Simulation summary

Q: What does PET-MAD-S 1.6 (machine-learned potential) give for ZrSnCl6 (R-3) (-0.8% uniaxial strain parallel to [0001]) (remark: without LO-TO splitting)?
A: The highest phonon wavenumber at q = 0 (without LO–TO splitting) is 323 1/cm.

Task: estimate the DFT (PBEsol) result for RbCdBiI6 (P312) (at 6 GPa) (remark: without LO-TO splitting).
Answer: highest phonon wavenumber at q = 0 (without LO–TO splitting) 159 1/cm

Task: estimate the PBEsol+DMFT result for RhPdCa2 (Fm-3m).
Answer: highest long-lived on-site d-electron moment in the paramagnetic (PM) phase 0.026 μ_B, largest instantaneous d-electron local moment 0.881 μ_B and mass enhancement m*/m 1.028

Task: estimate the hybrid DFT (HSE06) result for Al2Y4O (I4/mmm).
Answer: average volume per atom 24 Å3/atom

Task: estimate the HLE16 result for AlNaRbCsH6 (F-43m).
Answer: mean clamped-ion dielectric constant 2.897, polarization-averaged long-wavelength refractive index 1.702 and signed birefringence (n_ε − n_ω) 0.000

Q: What does DFT (LDA) give for V3HfC4 (Pm-3m)?
A: The density of states within about 0.4 eV of the Fermi energy is 0.510 states/eV per atom, the G_H is 218.1 GPa, the VRH-averaged elastic modulus E is 529.2 GPa, the maximum phonon frequency at Γ (simulation cell) is 822.9 1/cm, the HfC–VC mixing energy (Fm-3m endmembers as reference) is 153.4 meV/atom and the Voigt-Reuss-Hill Poisson ratio ν_VRH is 0.214.

Q: What does DFT (PBEsol) give for Zn3Cd3S2Te4 (Cm)?
A: The E_form is -0.4 eV per atom.

Q: What does AM05 give for Sn4CuNi (P4/mmm)?
A: The calculated bandgap is 0.0 eV.

Q: What does hybrid DFT (HSE06) give for AuCu4Sc (F-43m) (lattice parameters set to ScNi4Au values) (remark: without LO-TO splitting)?
A: The highest phonon wavenumber at q = 0 (without LO–TO splitting) is 368 1/cm.

Task: estimate the DFT (r2SCAN) result for Rh6CuNiAl4 (I4/mmm) (-2.25% biaxial strain in the (100) plane) (remark: without LO-TO splitting).
Answer: highest phonon wavenumber at q = 0 (without LO–TO splitting) 395 1/cm

Q: What does DFT (r2SCAN) give for ScZrTi2P2 (I4mm)?
A: The average volume per atom is 17 Å3/atom.

Q: What does PET-OMat-S (machine-learned potential) give for ZrCo2Sc (Fm-3m)?
A: The lowest optical phonon frequency at Γ (imaginary shown as negative) is 151.8 1/cm.

Task: estimate the GW (G0W0 from r²SCAN) result for bismuth copper oxysulfide (P4/nmm).
Answer: calculated bandgap 1.0 eV
When it is measured, the band gap is 1.1 eV (tetragonal ZrCuSiAs type, powder, 300 K, UV-Vis diffuse reflectance).

Task: estimate the N12 result for MnAuCaSi2 (I-4m2).
Answer: transverse sound velocity v_t of the polycrystalline aggregate 2.800 km/s and elastic-constant Debye temperature T_D 361.6 K

Task: estimate the DFT (r2SCAN) result for manganese disilicide (P6422) (lattice parameters set to VSi2 values) (remark: without LO-TO splitting).
Answer: highest phonon wavenumber at q = 0 (without LO–TO splitting) 415 1/cm

Q: What does PET-MAD-S 1.6 (machine-learned potential) give for Hg3ZnS2Te2 (R3m) (lattice parameters set to CdHg3S2Te2 values) (remark: without LO-TO splitting)?
A: The highest phonon wavenumber at q = 0 (without LO–TO splitting) is 252 1/cm.

Q: What does hybrid DFT (HSE06) give for ZnAg2Au (I4/mmm) (remark: doubtful: it includes the strain energy of another functional's geometry)?
A: The E_form is -0.1 eV per atom.

Q: What does SevenNet-l3i5+D3(BJ) (machine-learned potential) give for Sn4TiS4Se6 (P3m1) (+1.5% biaxial strain in the (0001) plane)?
A: The strain energy per atom is 3.950 meV/atom and the mean in-plane stress (negative in compression) is 1.733 GPa.

Task: estimate the PET-OMat-S (machine-learned potential) result for Sn4Ge7Si (P3m1).
Answer: lowest optical phonon frequency at Γ (imaginary shown as negative) 25.44 1/cm

Q: What does hybrid DFT (HSE06) give for L1₂-ordered AgPd3 (biaxially strained by -0.75% in the (001) plane) (remark: without LO-TO splitting)?
A: The highest phonon wavenumber at q = 0 (without LO–TO splitting) is 211 1/cm.

Task: estimate the GFN1-xTB (tight binding) result for epsilon-cobalt monosilicide.
Answer: lowest optical phonon frequency at Γ (imaginary shown as negative) 166.8 1/cm

Task: estimate the PET-MAD-S 1.6 (machine-learned potential) result for Al5P2AsSb2 (I-4m2).
Answer: E_form -0.5 eV per atom

Q: What does hybrid DFT (HSE06) give for Al3In3NP5 (P3m1)?
A: The average volume per atom is 21 Å3/atom.

Task: estimate the DFT (PBEsol) result for Ga4Al2N4SbP (Cm) (-1.5% biaxial strain in the (100) plane).
Answer: lowest optical phonon frequency at Γ (imaginary shown as negative) 84.87 1/cm